First-principles data

Formula, Space group, Functional, Result, experiment
gamma titanium aluminide, -, vdW-DF3-opt2, spin moment of titanium 0.00 μ_B, -
eta-Ti₄Ni₂O, -, rev-vdW-DF2, spin moment of titanium 0.06 μ_B; spin moment of nickel 0.05 μ_B, -
TiMn₂ Laves phase, -, r2SCAN+D3, spin moment of titanium 0.45 μ_B; spin moment of manganese 2.72 μ_B, -
Ti4O7, P-1, SCAN, spin moment of titanium 0.29 μ_B, -
As2 Na2 O1 Ti2, "I4/mmm, tetragonal", BEEF-vdW, spin moment of titanium 0.38 μ_B, -
CdI2-type titanium dichloride, -, PBE0, spin moment of titanium 1.53 μ_B, -
β-Ti₃Au, "Pm-3n, cubic", revPBE+D3, spin moment of titanium 0.00 μ_B, -
Ga1 Ti2, "P6₃/mmc, hexagonal", optB88-vdW, spin moment of titanium 0.00 μ_B, -
CsCl-type TiFe, -, RPBE, spin moment of titanium 0.00 μ_B; spin moment of iron 0.00 μ_B, -
L21 Pd₂TiIn, -, r2SCAN0, spin moment of titanium 0.98 μ_B, -
Ti5Ge3, P63/mcm, r2SCAN, spin moment of titanium 0.00 μ_B, -
spinel LiTi₂O₄, -, PBE, spin moment of titanium 0.00 μ_B, -
half-Heusler TiNiSb, -, HSE06+D3, spin moment of titanium 0.66 μ_B, -
titanium(III) oxychloride, "Pmmn, orthorhombic", PBE0, spin moment of titanium 0.68 μ_B, -
B2 nitinol, -, MS2, spin moment of titanium 0.00 μ_B; spin moment of nickel 0.59 μ_B, -
C14 TiCr2, P63/mmc, BEEF-vdW, spin moment of titanium 0.00 μ_B; spin moment of chromium 0.00 μ_B, -
rhombohedral titanium trifluoride, "R-3c, rhombohedral", rev-vdW-DF2, spin moment of titanium 0.72 μ_B, -
corundum-type titanium(III) oxide, -, r2SCANh, spin moment of titanium 0.48 μ_B, -
orthorhombic YTiO₃, -, r2SCAN+rVV10, spin moment of titanium 0.65 μ_B, "ordered moment = 0.753 μB (for Ti, 2 K, neutron powder diffraction)"
half-Heusler TiCoSn, -, PBEsol, spin moment of titanium 0.00 μ_B; spin moment of cobalt 0.00 μ_B, -